DFT results

MgZn$_{3}$O$_{4}$ (Amm2), (010) slab, 11.9-Å-thick slab; GGA-PBE; ionization potential (IP) 5.9 eV
K (Im$\bar{3}$m), (111) slab, 10.5-Å-thick slab; GGA-PBE (remark: doubtful: it includes the strain energy of another functional's geometry); specific surface energy 0.1 J m-2; vs measured: K (bcc, Im-3m): mean surface energy 0.149 J/m²
HfTi$_{2}$ (P$\bar{3}$m1), neutral Ti vacancy defect (next to 3 Hf and 9 Ti), supercell size: 24 atoms; GGA-PBEsol (remark: doubtful: the average over energy may be far from the value at the Fermi level itself, and can even change the other way); DOS near E$_{F}$ (about ±0.4 eV) 1.183 states/eV per atom
K$_{4}$ZnAs$_{2}$ (R$\bar{3}$m); r²SCAN; formation enthalpy -0.6 eV/atom
TiAs (P6$_{3}$/mmc), neutral As vacancy defect (site 2 of 2), Ti-rich environment, 32 atoms per supercell; GGA-PBE; defect formation energy 1.5 eV
rutile-type MgF$_{2}$, neutral Mg vacancy defect, supercell size: 24 atoms; GGA-PBE; total spin magnetic moment of the cell 2 Bohr magnetons; largest atomic spin magnetic moment 0.373 Bohr magnetons
cadmoselite (CdSe), (10$\bar{1}$0) slab, 18.7-Å-thick slab; PBE+D4; computed direct band gap 0.982 eV; vs measured: bulk CdSe (P63mc): band gap 1.8 eV (295 K)
CaSnO3 (Pnma); rigid-ion Morse (force field); volume 12 Å3/atom; vs measured: volume 12.42 Å³/atom (diffraction)
Pt$_{9}$AuHg$_{2}$P$_{2}$ (Cm), pair in the close arrangement; GGA-PBEsol; DOS near E$_{F}$ (about ±0.4 eV) 0.356 states/eV per atom; defect pairing energy (negative when pairing is favourable) 0.426 eV
In$_{2}$GaSe$_{2}$S, two-dimensional (2D) nanosheet; PBE+D3 (remark: doubtful: it includes the strain energy of another functional's geometry); enthalpy of mixing from the two-dimensional end members In$_{2}$GaSe$_{3}$ and In$_{2}$GaS$_{3}$ of the same structure type -0.123 meV/atom
Mg$_{2}$ZnO$_{3}$ (Immm), (010) slab, 8.6-Å-thick slab; HSE; ionization potential (IP) 5.9 eV
InGa$_{3}$AlPAs$_{4}$ (Cm); GGA-PBEsol; volume 23 Å3/atom
bcc Ta, substitutional Zr dopant, 3.12% Zr-doped; GGA-PBEsol; a-axis lattice constant 3.289 Å; doped-site bond distance d$_{avg}$, averaged over the 8 nearest neighbours 2.891 Å; lattice volume change on a per-atom basis 0.576 %
CuAlTi$_{2}$O$_{6}$ (R3), neutral Li interstitial, supercell size: 40 atoms; LDA; total spin magnetic moment of the cell 0.946 Bohr magnetons; largest atomic spin magnetic moment 0.187 Bohr magnetons
Cd$_{6}$Te$_{5}$Se (P31m), (10$\bar{1}$0) slab, 20.8-Å-thick slab; SCAN; EA 4.3 eV
Ge$_{2}$Si$_{5}$ (C2/m), neutral Ge-on-Si antisite (site 2 of 5), supercell size: 42 atoms; PBE0@PBE; computed largest E$_{g}$ near the Fermi energy 1.720 eV; computed HOMO-LUMO gap 1.720 eV
RuCuAl4 (R-3m), neutral Al vacancy (4-fold site), 24-atom cell, from the pure elements; rev-vdW-DF2 (remark: doubtful: it includes the strain energy of another functional's geometry); defect formation energy 2.5 eV
Fe3CoPdNi (Cm), (010) surface, 3.6 Å film; GGA-PBEsol; work function Φ 4.7 eV
PbSbS$_{2}$Br (C2/m), (100) slab, 6.8-Å-thick slab; r²SCAN; specific surface energy 0.3 J m-2
orthorhombic CsPbBr$_{3}$, (010) slab, 6.8-Å-thick slab; LDA; ionization potential (IP) 5.8 eV; vs measured: CsPbBr3 (Pnma): ionisation energy 5.8 eV (film)
TiCoSi (Pnma), (001) slab, 10.2-Å-thick slab; GGA-PBEsol; work function Φ 3.8 eV
SnC$_{2}$Si$_{2}$ (Cm); LDA; volume 14 Å3/atom
Nb$_{3}$Ti$_{5}$Si$_{8}$ (Cmmm), neutral Ti vacancy defect (site 3 of 3), supercell size: 32 atoms; GGA-PBE; DOS near E$_{F}$ (about ±0.4 eV) 0.662 states/eV per atom
Mg5ZnO6 (Cmmm); PBE0; computed largest E$_{g}$ near the Fermi energy 5.405 eV; computed HOMO-LUMO gap 5.405 eV
Cr$_{2}$I$_{5}$Cl, two-dimensional (2D) nanosheet; GGA-PBE; net spin moment 0.8 Bohr magnetons per atom
YNb$_{2}$V$_{4}$Sn$_{6}$ (C222); GGA-PBE; volume 20 Å3/atom
Hf$_{2}$SSe$_{2}$Te (Pm); PBE+D3(BJ) (remark: doubtful); DOS near E$_{F}$ (about ±0.2 eV) 0.098 states/eV per atom
Sc3InN4 (C2/m); GGA-PBE; m$_{h}$* (harmonic average over directions) 0.432 m₀
Y$_{2}$ScInN$_{4}$ (C2/m), (010) slab, 5.0-Å-thick slab; r2SCAN+D3(BJ)-ATM; EA 3.0 eV
Pb$_{2}$ZrTiO$_{6}$ (I4/m); GGA-PBEsol (remark: doubtful); electron effective mass m* 0.81 m₀
C40 CrSi$_{2}$, (0001) slab, 4.2-Å-thick slab; GGA-PBE (remark: doubtful); work function Φ 4.4 eV; vs measured: CrSi2 (C40, P6222): work function 3.9 eV
Cu$_{2}$Sb, (001)-oriented slab, ~12 Å thick, outermost Sb replaced by Sn; optB88-vdW; work function Φ 4.4 eV